DFT results

Formula  Symmetry  System  Functional  Remark  Result  experiment
WTiV2Si4  Pmm2  -  PBEsol  -  electronic density of states near the Fermi level (within about 0.2 eV) 0.489 states/eV per atom  -
NaLuBiI  P4/mmm, tetragonal  -  MACE-MPA-0 (machine-learned potential)  -  C44 13.07 GPa; νH 0.273; aggregate compressional wave velocity VP 2.925 km s⁻¹; isotropic aggregate VS 1.636 km s⁻¹; Debye temperature (elastic) 171.5 K  -
Cd2ZnTe3  I-4m2, tetragonal  -3% uniaxial strain parallel to [001]  r²SCAN  -  E(ε) − E(0) 2.804 meV/atom; uniaxial stress (+ tensile, − compressive) -0.842 GPa  -
rocksalt sodium hydride  -  under biaxial strain of -1% in the (001) plane  SevenNet-0 (machine-learned potential)  -  V/N 14 Å3/atom  unstrained NaH (Fm-3m): volume 14.53 Å³/atom (diffraction)
Pb2ZrSnO6  P4/mmm, tetragonal  -  MACE-MPA-0 (machine-learned potential)  -  heat of formation -2.0 eV per atom  -
TiZr2Al  R-3m, rhombohedral  [11-20] axis strained by +1.6%, remaining dimensions unchanged  PBE  -  electronic density of states near the Fermi level (within about 0.4 eV) 1.009 states/eV per atom; maximum atom-resolved spin moment 1.229 μ_B; E(ε) − E(0) 2.416 meV/atom; uniaxial stress (+ tensile, − compressive) 2.493 GPa  -
In2GaP3  P3m1, trigonal  strained +1.2% in shear between [1-100] and [11-20]  MACE-MPA-0 (machine-learned potential)  -  E(ε) − E(0) 0.375 meV/atom; shear stress τ 0.404 GPa  -
InGaAlP3  P3m1, trigonal  P3m1-ordered, unlike-pair fraction 33%  PBE  -  computed Eg 0.9 eV  -
gadolinium oxide  P-4m2, tetragonal  -  PBEsol  -  Voigt–Reuss–Hill shear modulus 45.90 GPa; Young's modulus (Voigt–Reuss–Hill average) 121.2 GPa; C11 189.1 GPa; C12 96.90 GPa; C13 59.75 GPa; C33 198.7 GPa  Gd2O3 (C2/m): shear modulus 58.8 GPa (polycrystal, room-temperature moduli extrapolated linearly to zero porosity); Gd2O3 (phase not stated): Young's modulus 124 GPa (ceramic, containing about 2% Tb, sintered at 1500 C)
MnFeCo2  P4/mmm, tetragonal  -  PBE  -  ρ 8.145 g/cm^3; mean nearest-neighbour (NN) spacing 2.463 Å; a-axis length 2.855 Å; c lattice constant 5.718 Å; mean Co-site bond distance (CN = 12) 2.595 Å  -
LuPb2AsO6  P4/mmm, tetragonal  -  r²SCAN  -  a-axis length 4.158 Å; c lattice constant 7.814 Å; ρ 9.344 g/cm^3; mean nearest-neighbour (NN) spacing 2.117 Å  -
Cu3Al5  Pm, monoclinic  under biaxial strain of -1.2% in the (001) plane  EAM (force field)  -  V/N 13 Å3/atom  -
Ba3SnO4  -  nanosheet, using the Sr3SnO4 cell parameters  PBE  doubtful  EA 2.5 eV  -
cadmium fluoride  P42/mnm, tetragonal  external pressure of 2.5 GPa  PBEsol  -  lowest zone-centre optic mode frequency (negative when imaginary) -44.10 1/cm  -
ScBi2FeO6  R3, rhombohedral  under biaxial strain of -1% in the (0001) plane  PBEsol  not the ground state  strain along the (0001) plane normal 0.889 %  -
gallium telluride  -  nanosheet  rSCAN  -  EA 3.8 eV  -
Hg2TeS  R-3m, rhombohedral  using the Pb2TeS cell parameters  PBE  -  C44 -1.75 GPa  -
HfNbTi2Si4  Pmmm, orthorhombic  external pressure of 2.5 GPa  r²SCAN  -  V/N 15 Å3/atom  -
GeSi4C5  Imm2, orthorhombic  -  PBE  -  V/N 11 Å3/atom  -
lead selenide  Cmcm, orthorhombic  -  HSE06  -  computed Eg 1.3 eV  PbSe (halite, Fm-3m): band gap 0.26 eV (298 K)
LaTaO4  P-4m2  -  PBE  doubtful  electron effective mass 0.86 m_0  -
Ta3NbN4  C2/c, monoclinic  -  PBEsol  -  electronic density of states near the Fermi level (within about 0.4 eV) 0.172 states/eV per atom; relative energy vs. Imm2 ordering -0.685 meV/atom  -
SnPbZrNbO6  P4mm, tetragonal  external pressure of 5 GPa  PBEsol  doubtful  electronic density of states near the Fermi level (within about 0.2 eV) 0.198 states/eV per atom  -
SnZnTe2  I4/mcm, tetragonal  -  PET-OMAD-S (machine-learned potential)  without LO-TO splitting  ω_max(Γ) 128 1/cm  -